Computed values

With HISS, we obtain for tetragonal Fe4Ni5 (I4/mmm) a theoretical band gap E_g of 0.00 eV.

Calculations on the tetragonal PtNi3Al4 (100) surface (I4/mmm) (film 6.2 angstroms in thickness) with PBEsol yield a theoretical band gap E_g of 0.00 eV.

Calculations on the tetragonal SrCaAg (100) surface (I4mm) (film 7.6 angstroms in thickness) with r²SCAN yield a theoretical band gap E_g of 0.00 eV.

Calculations on monoclinic La2PdZn (P2_1/m) with PBEsol yield a theoretical band gap E_g of 0.00 eV.

With HSE06, we obtain for tetragonal Ir8Pt (I4/mmm) a theoretical band gap E_g of 0.00 eV.

With HSE06, we obtain for the orthorhombic RuIrCo3 (010) surface (Imm2) (film 3.5 angstroms in thickness) a theoretical band gap E_g of 0.00 eV.

Calculations on the tetragonal CaPb (110) surface (P4/mmm) (film 15.1 angstroms in thickness) with HSE06 yield a theoretical band gap E_g of 0.00 eV.

With HSE06, we obtain for the orthorhombic strontium dioxide (100) surface (Immm) (film 6.3 angstroms in thickness) a theoretical band gap E_g of 3.00 eV.

Calculations on the tetragonal LaBi3 (100) surface (I4/mmm) (film 11.8 angstroms in thickness) with TM yield a theoretical band gap E_g of 0.00 eV.

Calculations on the rhombohedral Y4Zn3Al (10-10) surface (R-3m) (film 4.3 angstroms in thickness) with HSE06 yield a theoretical band gap E_g of 0.00 eV.

With HSE06+D3(BJ), we obtain for triclinic Pt4SeS5Te2 (P1) a theoretical band gap E_g of 0.00 eV.

Calculations on cubic Y2AuZn (Fm-3m) with HSE06 yield a theoretical band gap E_g of 0.00 eV.

With HSE06, we obtain for the cubic Y6Al2N (111) surface (Fm-3m) (film 21.9 angstroms in thickness) a theoretical band gap E_g of 0.00 eV.

With r2SCAN+D3(BJ), we obtain for rhombohedral Hf2VSe6 (R-3) a theoretical band gap E_g of 0.00 eV.

With HSE06, we obtain for FePd4CoPt3 (Cm) a theoretical band gap E_g of 0.00 eV.

Calculations on the rhombohedral Ga3AlAs3Sb (11-20) surface (R3m) (film 6.1 angstroms in thickness) with HSEsol yield a theoretical band gap E_g of 0.69 eV.

Calculations on the tetragonal PdIn2 (100) surface (I4/mcm) (film 13.1 angstroms in thickness) with HSE06 yield a theoretical band gap E_g of 0.00 eV.

Calculations on the chalcopyrite BeGeN2 (110) surface (film 5.9 angstroms in thickness) with HSE12 yield a theoretical band gap E_g of 3.87 eV. In experiments on bulk BeGeN2 (Pmc21), the band gap is 4.9 eV (powder, diffuse reflectance).

Calculations on the orthorhombic HgZnSSe (110) surface (P222_1) (film 8.1 angstroms in thickness) with HSE06 yield a theoretical band gap E_g of 2.19 eV.

Calculations on the tetragonal Ta3Mo5 (100) surface (I4mm) (film 11.2 angstroms in thickness) with r2SCAN+SOC yield a theoretical band gap E_g of 0.00 eV.

With LDA, we obtain for the trigonal HgZn2S2Se (11-20) surface (P3m1) (film 7.9 angstroms in thickness) a theoretical band gap E_g of 1.66 eV.

With HISS, we obtain for orthorhombic Sc6Zn2Cd3Si (Amm2) a theoretical band gap E_g of 0.00 eV.

Calculations on the orthorhombic TaNiB (001) surface (Cmcm) (film 9.1 angstroms in thickness) with SG4 yield a theoretical band gap E_g of 0.00 eV.

Calculations on the orthorhombic CdHg2Se2Te (110) surface (Cmc2_1) (film 13.2 angstroms in thickness) with sX-LDA yield a theoretical band gap E_g of 1.17 eV.